DFT results

Calculations on Ti3Nb2In2 (C2/m) with r²SCAN yield a nearest neighbours (Nb–Nb) of 2.84 Å, a nearest neighbours (Ti–Nb) of 2.84 Å, a nearest neighbours (Ti–Ti) of 2.84 Å and a nearest neighbours (Ti–In) of 2.89 Å.

With HSE06, we obtain for IBrCl2 (P-1) a computed least direct gap of 2.45 eV, a computed band gap with spin-orbit coupling of 2.37 eV and a computed least direct gap with spin-orbit coupling of 2.42 eV.

With r²SCAN, we obtain for Ba3Mg2Ga4 (C2/m) a field gradient Vzz (Mg) of -1.35 ×10²¹ V/m², a field gradient's asymmetry (Mg) of 0.59, a quadrupole coupling size (Mg) of 6.51 MHz and a highest NQR line (Mg) of 1.84 MHz.

With r²SCAN, we obtain for Cs2S2O7 (C2/c) a mean Bader charge (Cs) of 0.93 e, a mean Bader charge (S) of 3.96 e and a mean Bader charge (O) of -1.40 e.

With r²SCAN, we obtain for full-Heusler Co2ZrSn a colour CIELAB (L*) of 76, a colour CIELAB (a*) of 4, a colour CIELAB (b*) of -2 and a colour CIELAB (C*) of 5.

With r2SCAN+U+rVV10, we obtain for K2LiTiBr6 (P21/c) a mean Bader basin volume (K) of 21.2 Å³, a mean Bader basin volume (Li) of 4.0 Å³, a mean Bader basin volume (Ti) of 10.4 Å³ and a mean Bader basin volume (Br) of 37.3 Å³.

With r2SCAN + spin-orbit coupling, we obtain for LiMn3S4F2 (P-3m1) a magnetic anisotropy constant of -0.35 MJ/m³, a magnetic anisotropy energy of -0.11 meV per magnetic atom and a spin magnetisation of 0.88 T.

Calculations on NiTeSe2 (P1) with r²SCAN yield a formation energy of -0.1 eV per atom.

With r2SCAN + spin-orbit coupling, we obtain for Cs3Cd2InBr8 (P-3m1) a valence spin splitting of 0.00 meV, a valence spin splitting coefficient α of 0.00 eV Å, a conduction spin splitting of 0.00 meV and a conduction spin splitting coefficient α of 0.00 eV Å.

With r²SCAN, we obtain for indium vanadate-I a shear modulus of 41.5 GPa, a Young's modulus of 113 GPa, a Poisson ratio of 0.36, a density of 4.60 g/cm³, a hydrostatic bulk modulus of 131 GPa and a universal anisotropy index of 1.4. In the lab, InVO4 (Cmcm) shows a bulk modulus of 69 GPa (powder, synchrotron X-ray diffraction in a diamond-anvil cell). In the lab, InVO4 (phase not stated) shows a density of 4.61 g/cm³ (crystalline phase).

Calculations on MgMnFeO4 (P4122) with r2SCAN+U yield a site moments (Mn) of -3.36 μB and a site moments (Fe) of 3.97 μB.

Calculations on NiRh3Ga2 (P4/mmm) with r²SCAN yield a log moment slope with log volume of 0.67 and a hydrostatic bulk modulus of 218 GPa.